First-principles data

In experiments on Y3Sc2Al3O12 (Ia-3d), the band gap is 6.0 eV (garnet, 298 K). When Y3Sc2Al3O12 [Ia-3d] (on the r2SCAN structure) is calculated with G₀W₀@HSE06, the calculated band gap is 7.49 eV. In the lab, LiGaO2 (Pna21) shows a band gap of 5.2 eV. We ran G₀W₀@r²SCAN on beta-LiGaO2 (r²SCAN-relaxed geometry) and found that its calculated band gap is 6.20 eV. When Ag2Mo2O7 (P-1) is measured, the band gap is 2.63 eV (diffuse reflectance). We ran HSE06 on Ag2Mo2O7 [P-1, No. 2] (remark: it relaxed far from the starting structure) and found that its calculated band gap is 3.44 eV. In experiments on SrBi2Nb2O9 (Cmc21), the band gap is 3.43 eV (orthorhombic). We ran r²SCANh on SrBi2Nb2O9 [Cmc21, No. 36] (r²SCAN-relaxed geometry) and found that its calculated band gap is 3.54 eV. When BaNiF4 [Cmc21, No. 36] is calculated with r²SCANh, the calculated band gap is 5.24 eV. As measured, NdGaO3 (Pnma) has a band gap of 3.8 eV (single crystal). When perovskite NdGaO3 is calculated with HSEsol (remark: 4f levels left out), the calculated band gap is 5.84 eV. We ran HSE06+D3 on orthorhombic Cd2SnO4 and found that its calculated band gap is 2.20 eV. Measurements on CuSbS2 (Pnma) find an optical gap of 1.4 eV (taken as an indirect edge, at an unstated temperature, by diffuse reflectance, on a powder). When chalcostibite CuSbS2 (geometry: r2SCAN-rVV10) is calculated with TASK, the calculated band gap is 1.30 eV. We ran HSE06+D3 on Yb-211 (BaYb2CuO5) and found that its calculated band gap is 3.06 eV. We ran r²SCAN0 on K2Si4O9 [P63/m] and found that its calculated band gap is 7.91 eV. Measurements on CsSnCl3 (Pm-3m) find an optical gap of 2.83 eV (at room temperature, by diffuse reflectance, on a powder). We ran LC-ωPBE on cubic CsSnCl3 [Pm-3m] (on the r2SCAN+rVV10 structure) and found that its calculated band gap is 5.16 eV. We ran r²SCAN with spin-orbit coupling on NaYTe4O10 [P42/nbc, No. 133] (r²SCAN-relaxed geometry) and found that its calculated band gap is 3.69 eV. When Zn2MoO4(TeO3) [P21, No. 4] is calculated with rVV10, the calculated band gap is 3.21 eV. Experiment gives BaSe (Fm-3m) a band gap of 3.7 eV. We ran G₀W₀@r²SCAN on rock-salt BaSe [Fm-3m] (on the r2SCAN+rVV10 structure) and found that its calculated band gap is 3.59 eV. As measured, CsGdCdSe3 (Cmcm) has a band gap of 2.54 eV (single crystal, (001) face). When CsGdCdSe3 [Cmcm, No. 63] is calculated with BEEF-vdW, the calculated band gap is 1.25 eV. When Li3N (P6/mmm) is measured, the band gap is 2.2 eV (300 K). When α-Li3N is calculated with r²SCAN0, the calculated band gap is 3.00 eV. In experiments on SnO (P4/nmm), the band gap is 0.7 eV. We ran HSE06 on alpha-SnO [P4/nmm, No. 129] and found that its calculated band gap is 0.84 eV. We ran BLYP on Pb4V2O4(Se2O5)(SeO3)4 [Fdd2, No. 43] and found that its calculated band gap is 2.33 eV. In the lab, RbF (Fm-3m) shows a band gap of 10.3 eV (rock salt, mostly low-temperature values). When B1 RbF is calculated with r2SCAN, the calculated band gap is 6.30 eV. We ran LC-ωPBE on KInS2 [C2/c, No. 15] (geometry: r2SCAN-rVV10) and found that its calculated band gap is 8.25 eV. Measurements on CdSb (Pbca) find a band gap of 0.5 eV. When CdSb [Pbca, No. 61] is calculated with r²SCANh, the calculated band gap is 0.71 eV. When Bi2CdS4 [C2/m, No. 12] is calculated with LAK, the calculated band gap is 2.06 eV. We ran LC-ωPBE on Zn2MoO4(SeO3) [P21, No. 4] (r²SCAN-relaxed geometry) and found that its calculated band gap is 10.78 eV. When Cu12Sb4S13 tetrahedrite is calculated with rev-vdW-DF2, the calculated band gap is 0.00 eV.